With DFT (PBEsol), we obtain for NiCuSrAs2 in I-4m2, #119 a Fermi-level density of states of 0.381 states/eV per atom.
Calculations on Ni2PBr in P3m1, #156 (in the unit cell of Ni2PCl) with revTPSS yield a magnetic moment of 0.19 μB per atom.
Calculations on Pb4SSe3 in P4/mmm, #123 with DFT (LDA) yield a cell volume per atom of 26.4 Å3/atom.
With DFT (PBEsol), we obtain for InYN2 in P21/m, #11 (under biaxial strain of +1.5% in the (010) plane) an E_strained − E_unstrained of 5.780 meV/atom and an average of the two in-plane principal stresses (tension taken as positive) of 4.547 GPa.
Calculations on FeRuBi2O6 in R3, #146 (under biaxial strain of -4.5% in the (0001) plane) with DFT (PBE) yield a magnetic moment of 0.40 μB per atom.
With DFT (PBEsol), we obtain for In2PSb in C222 a cell volume per atom of 23.9 Å3/atom.
With DFT (PBE), we obtain for antifluorite Mg2Sn in Fm-3m (remark: without LO-TO splitting) a highest-frequency Γ mode without LO–TO splitting of 209 cm⁻¹. In the lab, it shows a highest zone-centre phonon of 221 cm⁻¹ (antifluorite, ceramic, 300 K, Raman spectroscopy).
With PET-MAD-S 1.6 (machine-learned potential), we obtain for ZnCd3Se4 in Pm, #6 a formation enthalpy of -0.78 eV atom⁻¹.
Calculations on PbWN2Se2 in P4mm with PBE+D3(BJ) yield a density of states N(E) averaged over approximately E_F ± 0.2 eV of 0.330 states/eV per atom.
Calculations on Ag3Cu3Sn2 in Pmm2 (+2% biaxial strain in the (001) plane) with DFT (r2SCAN) yield a density of states N(E) averaged over approximately E_F ± 0.2 eV of 0.254 states/eV per atom and an average of the two in-plane principal stresses (tension taken as positive) of 2.093 GPa.
With optB88-vdW, we obtain for germanium(IV) selenide in P-3m1, #164 a cell volume per atom of 23.9 Å3/atom.
Calculations on cubic perovskite caesium lead iodide with HSE06@PBE yield a calculated band gap of 1.96 eV.
Calculations on tantalum monoarsenide in I41md, #109 (under biaxial strain of +0.5% in the (001) plane) with MACE-MPA-0 (machine-learned potential) yield an E_strained − E_unstrained of 1.136 meV/atom and an average of the two in-plane principal stresses (tension taken as positive) of 2.087 GPa.
Calculations on NiPd in Pmmn, #59 with DFT (PBE) yield a magnetic moment of 0.53 μB per atom.
Calculations on TiW2NbSi4 in Pmm2 (+2% uniaxial strain along [010], other dimensions held) with DFT (PBEsol) yield a calculated band gap of 0.00 eV.
With DFT (PBE), we obtain for CaBaO2 in P4/mmm, #123 (remark: without LO-TO splitting) a highest-frequency Γ mode without LO–TO splitting of 351 cm⁻¹.
With DFT (PBE), we obtain for FeCo in Pm-3m, #221 a magnetic moment of 2.29 μB per atom. Experiment gives it a net moment of 2.42 μB/atom (at room temperature, by vibrating sample magnetometry, on an annealed powder).
With DFT (PBE), we obtain for MoHf2N3 in P-3m1, #164 (under biaxial strain of +1.2% in the (0001) plane) (remark: doubtful) an E_strained − E_unstrained of 3.288 meV/atom.
Calculations on ZnCd3O4 in P-43m with PW91 yield a cell volume per atom of 15.5 Å3/atom.
With DFT (PBE), we obtain for Rb3NaH4 in Pmmm, #47 an electron effective mass m* of 0.49 m0.
Calculations on VMo2WS8 in Imm2, #44 (under biaxial strain of -1.2% in the (010) plane) with GFN1-xTB (tight binding) (remark: doubtful: it relaxed to a cell whose proportions differ from the given one's by over 8%) yield a cell volume per atom of 16.6 Å3/atom.
Calculations on Zn2CdO3 in I-4m2, #119 (under biaxial strain of +1.5% in the (001) plane) with PET-MAD-S 1.6+D3(BJ) (machine-learned potential) yield a cell volume per atom of 13.0 Å3/atom.
With DFT (PBEsol), we obtain for InAlN2 in P4/mmm a bulk modulus K of 212 GPa.
Calculations on Ca2NI in R-3m with DFT (PBE) yield a minimum optical phonon frequency ω_min at the Γ point (imaginary modes negative) of 76.43 cm⁻¹.
With HSEsol, we obtain for Zr2TiS4Se2 in P-3m1, #164 (remark: doubtful: the step to a band edge, which was taken from another method's bands, may not hold here) a calculated band gap of 0.53 eV.
With PBE0@PBE, we obtain for AlGa5N6 in P3m1, #156 (+0.5% [11-20] uniaxial strain) a calculated lowest direct band-gap energy E_dir of 4.111 eV.
Calculations on PtCoFe2 in P-6m2, #187 with SevenNet-0 (machine-learned potential) yield a single-crystal elastic constant C44 of 50.69 GPa, a Poisson's ratio (Voigt–Reuss–Hill average) of 0.428, a longitudinal sound velocity v_l (polycrystalline) of 5.309 km s⁻¹, an aggregate shear-wave velocity V_S of 1.883 km s⁻¹ and an elastic Debye temperature θ_D of 267.8 K.
With PET-OMat-S (machine-learned potential), we obtain for ScLiSTe in Pmm2, #25 (under biaxial strain of -2% in the (001) plane) (remark: without LO-TO splitting) a highest-frequency Γ mode without LO–TO splitting of 414 cm⁻¹.
Calculations on an ultrathin sheet of MoTeSe (in the unit cell of SnTeSe) with DFT (PBE) yield a density of states N(E) averaged over approximately E_F ± 0.2 eV of 0.892 states/eV per atom, a degree of spin polarisation around E_F of 69.00 % and a largest on-site spin moment of 1.830 Bohr magnetons.
Calculations on Al4Cu11Ag in P-4m2, #115 with EAM (force field) (remark: doubtful: it relaxed to a cell whose proportions differ from the given one's by over 8%) yield a single-crystal elastic constant C44 of 47.53 GPa.
Calculations on W2S3Se in Pmm2, #25 with HSE06@PBE yield a calculated lowest direct band-gap energy E_dir of 1.722 eV.
Calculations on Si4C3Ge in Amm2, #38 (+2.4% [010] uniaxial strain) with DFT (PBEsol) yield a density of states N(E) averaged over approximately E_F ± 0.2 eV of 0.109 states/eV per atom, an E_strained − E_unstrained of 4.373 meV/atom and a σ_uniaxial (tensile > 0) of 5.041 GPa.